DFT results

compound, space group, system, measured, functional, remark, result
SrCa2Zr3N6, C2/m, -, -, PET-OMat-S (machine-learned potential), -, transverse wave speed cT in a polycrystalline solid 4.643 km s⁻¹; elastic-constant Debye temperature TD 635.6 K
monoclinic SrCaSn3O8 (strontium calcium tin oxide), Cm, -, -, MACE-MPA-0 (machine-learned potential), -, compression modulus 102 GPa
tetragonal CsLiMnTe2 (cesium lithium manganese telluride), I-4m2, "(001) biaxial strain, ε = -1.6%", -, evGW0@r²SCAN, not the ground state, computed band gap 3.1 eV
monoclinic ScPS2Se2, C2, -, -, r²SCAN, without LO-TO splitting, top zone-centre optical mode 569 cm⁻¹
monoclinic intermetallic Nb8AgPd3, C2/m, -, -, r²SCAN, -, average nearest-neighbor distance around Pd (CN = 12) 2.890 Å; average nearest-neighbor distance around Ag (CN = 12) 2.898 Å
rhombohedral InBPSb, R3m, -0.5% strain applied along the [0001] axis, -, MACE-MPA-0+D3(BJ) (machine-learned potential), -, V/N 22 Å3/atom
L12 TiPd3, Pm-3m, +2% biaxial strain in the (001) plane, -, WC, -, minimum optical phonon frequency ω_min at the Γ point (imaginary modes negative) 126.4 cm⁻¹
tetragonal CsKS (cesium potassium sulfide), P4/nmm, -, -, WC, -, hole eff. mass (directional harmonic avg.) 1.634 m₀
cubic TiO2 (titanium oxide), Fd-3m, -, TiO2 (P42/mnm): volume 10.39 Å³/atom (diffraction), r²SCAN+D3(BJ), -, V/N 24 Å3/atom
GeSi4C5, Cm, -, -, r²SCAN, -, density of electronic states g(E) within roughly 0.2 eV on either side of the Fermi level 0.115 states/eV per atom
monoclinic PbCd3SeS3, Cm, -, -, r²SCAN, -, average nearest-neighbor distance around Se (CN = 4) 2.735 Å; average nearest-neighbor distance around S (CN = 4) 2.624 Å
monoclinic GaAl2N2Sb, Cm, -, -, HSE, doubtful: it includes the strain energy of another functional's geometry, ΔEf -0.5 eV atom⁻¹
trigonal Nb2TiSiC4, P3m1, [1-100]–[0001] shear strain: +4.5%, -, OFR2, -, density of electronic states g(E) within roughly 0.2 eV on either side of the Fermi level 0.457 states/eV per atom; strain energy per atom 4.593 meV/atom; τ 2.662 GPa
Cs5F4Cl, C2/m, +2.25% shear strain between [100] and [010], -, r²SCAN+D3(BJ)-ATM, -, strain energy per atom 0.738 meV/atom; τ 0.356 GPa
rhombohedral NaRhSe2 (sodium rhodium selenide), R-3m, keeping the NaRhS2 lattice, -, HISS, -, computed Eg (direct) 2.503 eV
La2Pd2GeAs, P-6m2, -, -, rev-vdW-DF2, -, V/N 23 Å3/atom
MgTe, F-43m, -, -, LDA, -, highest phonon frequency at q = 0 for the cell used in the calculation 286.6 cm⁻¹
tetragonal Zn3SnTe4 (zinc tin telluride), I-42m, -, -, HSE, -, computed band gap 0.8 eV
Ni7Ge, Fm-3m, -, -, r²SCAN+SOC, -, computed band gap 0.0 eV
tetragonal Na2MnSnS4 (sodium manganese tin sulfide), I-4, "+3% equibiaxial strain in (001), other strain components zero", -, r²SCAN, -, highest phonon frequency at q = 0 for the cell used in the calculation 346.4 cm⁻¹; largest on-site spin moment 4.378 μ_B; strain energy per atom 11.43 meV/atom; mean biaxial stress (tension positive) 2.230 GPa
cubic intermetallic MgZrCuZn, F-43m, -, -, PET-MAD-S 1.6 (machine-learned potential), -, arithmetic mean of the Voigt and Reuss shear moduli 46.56 GPa; Hill Young's modulus EH 120.2 GPa; C11 137.6 GPa; C12 74.60 GPa; C44 60.51 GPa; polycrystalline Poisson's ratio ν (Hill average) 0.290
rock salt SrO, -, "ε = +1% along [110], all other strain components zero", unstrained SrO (Fm-3m): refractive index 1.867 (at 600 nm), HSE06+BSE, -, binding energy of the lowest zero-momentum exciton 0.432 eV; energy of the lowest optically active exciton 4.432 eV; refractive index at 589 nm including excitonic effects 2.070
hexagonal WMoCrC3 (tungsten molybdenum chromium carbide), P-6, -, -, r²SCAN, -, density of electronic states g(E) within roughly 0.2 eV on either side of the Fermi level 0.215 states/eV per atom
PbZn3S4, P-43m, -, -, GGA-PBEsol, -, "minimum optical phonon frequency ω_min at the Γ point (imaginary modes negative) 53.56 cm⁻¹; orientationally averaged electronic relative permittivity εr,∞ 7.070; mean long-wavelength refractive index 2.659; Δn (ne − no) 0.000"
orthorhombic PF3, Ama2, 2 GPa, -, LDA, without LO-TO splitting, top zone-centre optical mode 831 cm⁻¹
orthorhombic intermetallic Zr4Mo4Al3Ga, Amm2, "(001) biaxial strain, ε = +2.4%", -, r²SCAN, -, V/N 19 Å3/atom
TiWSi2, Pmn21, -, -, r²SCAN, "doubtful: the average over energy may be far from the value at the Fermi level itself, and can even change the other way", density of electronic states g(E) within roughly 0.2 eV on either side of the Fermi level 0.413 states/eV per atom
orthorhombic BiSbO3, Pna21, -3% strain applied along the [100] axis, -, GGA-PBEsol, -, V/N 17 Å3/atom
tetragonal intermetallic PtPdCu6, P4/mmm, -, -, r²SCAN+rVV10, -, density of electronic states g(E) within roughly 0.2 eV on either side of the Fermi level 0.387 states/eV per atom
LuScN2, Cmmm, -, -, HSE, -, V/N 12 Å3/atom
WC-type ZrTe, -, "(10-10) biaxial strain, ε = +0.8%", -, rSCAN, -, density of electronic states g(E) within roughly 0.2 eV on either side of the Fermi level 0.144 states/eV per atom; strain energy per atom 1.583 meV/atom; mean biaxial stress (tension positive) 1.366 GPa
Fe3Al, Fm-3m, +3.6% biaxial strain in the (111) plane, -, r²SCAN, without LO-TO splitting, top zone-centre optical mode 362 cm⁻¹